{"compound": "2H-Si", "observed": "Si (Fd-3m): volume 20.02 Å³/atom (diffraction)", "method": "LDA", "volume [Å^3/atom]": 20}